Simulation summary

SevenNet-l3i5 (machine-learned potential) predicts that Cd4Sn4SeS5Te2 in I4mm, tetragonal has a V/N of 25.9 A^3/atom.
DFT (r2SCAN) predicts that CaLaCuTe3 in P21/m has a V/N of 32.1 A^3/atom.
DFT (r2SCAN) predicts that NbMoCuAl3 in P6_3mc, hexagonal has a V/N of 14.5 A^3/atom.
DFT (r2SCAN) predicts that LuAlC in P21/m has a V/N of 15.3 A^3/atom.
DFT (r2SCAN) predicts that Ti3Ge2 in P4/mbm, tetragonal has a V/N of 16.0 A^3/atom.
SevenNet-l3i5 (machine-learned potential) predicts that NiZnAs in P4/nmm, tetragonal has a V/N of 14.8 A^3/atom.
DFT (r2SCAN) predicts that WNbSi2P2 in P4mm has a V/N of 14.7 A^3/atom.
EAM (force field) predicts that Ag5Al3 in R3m, rhombohedral has a V/N of 16.8 A^3/atom.
DFT (r2SCAN) gives CsCaMnCl6 in C2 a V/N of 33.5 A^3/atom.
PET-MAD-S 1.6 (machine-learned potential) gives Cd3O2Cl2 in P2_1/c, monoclinic a V/N of 18.5 A^3/atom.
DFT (r2SCAN) gives Zr2Ti3C5 in Immm, orthorhombic a V/N of 11.4 A^3/atom.
hybrid DFT (HSE06) predicts that CsRb4F5 in C2/m, monoclinic has a V/N of 24.0 A^3/atom.
hybrid DFT (HSE06) predicts that PtSe in P4_2/m, tetragonal has a V/N of 19.6 A^3/atom.
Experimentally, K2AgVSe4 (Fddd) has a volume of 28.67 Å³/atom (diffraction). DFT (r2SCAN) gives K2AgVSe4 in Fddd, orthorhombic a V/N of 29.1 A^3/atom.
PET-OMat-S (machine-learned potential) gives Zr4Cu6AlGa in Fmm2 a V/N of 16.0 A^3/atom.
DFT (PBEsol) predicts that Ta5S8 in C2/m, monoclinic has a V/N of 17.9 A^3/atom.
r2SCAN+SOC predicts that InAl2NP2 in I-4m2, tetragonal has a V/N of 17.8 A^3/atom.
DFT (PBEsol) predicts that YPd2Ga in Pnma, orthorhombic has a V/N of 17.7 A^3/atom.
PET-OMAD-S (machine-learned potential) predicts that HfPdGe in Cmc2_1, orthorhombic has a V/N of 17.0 A^3/atom.
DFT (r2SCAN) predicts that SrCaAl4Po8 in P422, tetragonal has a V/N of 35.5 A^3/atom.
hybrid DFT (HSE06) gives SrAgO2 in P4/mmm, tetragonal a V/N of 14.9 A^3/atom.
r2SCAN+D3(BJ) predicts that UTcC2 in Pnma, orthorhombic has a V/N of 12.0 A^3/atom.
DFT (r2SCAN) gives BaSr2Lu4O9 in R32, rhombohedral a V/N of 15.7 A^3/atom.
PET-OMat-S (machine-learned potential) predicts that NaLa2TlS4 in P2/m has a V/N of 28.1 A^3/atom.
Measurements on UAsTe (P4/nmm) find a volume of 25.36 Å³/atom (diffraction). DFT (r2SCAN) predicts that UAsTe in P4/nmm, tetragonal has a V/N of 26.1 A^3/atom.
DFT (r2SCAN) predicts that SrTeH2F4 in P-1, triclinic has a V/N of 22.0 A^3/atom.
PET-OMat-S (machine-learned potential) gives Ho2Fe6BC3 in P-6m2, hexagonal a V/N of 10.4 A^3/atom.
PET-OMAD-S (machine-learned potential) predicts that ZrIr4Sn6 in I-42m has a V/N of 20.8 A^3/atom.
DFT (PBEsol) gives Ta2NbWRu2 in Cmmm, orthorhombic a V/N of 15.8 A^3/atom.
DFT (r2SCAN) predicts that FeSi4As4 in P1, triclinic has a V/N of 17.9 A^3/atom.
In experiments on Pd (Fm-3m), the volume is 14.75 Å³/atom (diffraction). PET-OMat-S (machine-learned potential) predicts that palladium in R-3m, rhombohedral has a V/N of 15.4 A^3/atom.
r2SCAN+D4 predicts that Rb2TeCl2Br4 in I4/m (remark: doubtful) has a V/N of 33.2 A^3/atom.